Simulation summary

[DFT (r2SCAN)] In2NP [R3m]: calculated bandgap energy = 0.0 eV
[DFT-PBEsol] Li2TiO3 [Cmmm]: ε∞ (isotropic average) = 5.012, polarization-averaged long-wavelength refractive index = 2.239
[r²SCAN+rVV10] rhombohedral Pd (palladium) [R-3m]: DOS near EF (about ±0.2 eV) = 2.153 states/eV per atom, average electron speed at the Fermi level = 2.412 10⁵ m/s, Drude ħω_p (rms average over x, y and z) = 6.171 eV, basal-plane Drude plasma energy ħω_p = 6.715 eV, ωp ∥ c = 4.905 eV, direction-averaged ρλ = 4.754 10⁻¹⁶ Ω m² [expt.: Pd (Fm-3m): plasma energy = 6.5 eV (crystalline, Drude range up to 0.16 eV, damping 0.16 eV, optical), plasma energy = 5.5 eV, plasma energy = 5.46 eV (Drude fit by eye to infrared optical constants)]
[WC] LuPd2Sn [Fm-3m]: DOS near EF (about ±0.2 eV) = 0.444 states/eV per atom, average electron speed at the Fermi level = 5.757 10⁵ m/s
[hybrid DFT (HSE06)] hexagonal CuCdBa [P-6m2]: c13 = 19.44 GPa, c33 = 32.06 GPa, c44 = 9.24 GPa, Voigt-Reuss-Hill Poisson ratio ν_VRH = 0.403, longitudinal wave speed cL in a polycrystal = 2.522 km s⁻¹, polycrystalline transverse sound velocity = 1.016 km s⁻¹
[hybrid DFT (HSE06)] CdSiPBi [I212121], +2.4% uniaxial strain along [010]: calculated direct gap Eg,dir = 0.249 eV, total energy per atom referenced to zero strain = 2.719 meV atom⁻¹, σ (uniaxial, tension positive) = 1.449 GPa
[DFT-PBEsol] hexagonal Pd5Ru [P-62m] (remark: without LO-TO splitting): highest Γ-point phonon frequency = 230 cm⁻¹
[DFT-PBEsol] trigonal Ga2Ag2SrBa [P-3m1] (remark: without LO-TO splitting): highest Γ-point phonon frequency = 156 cm⁻¹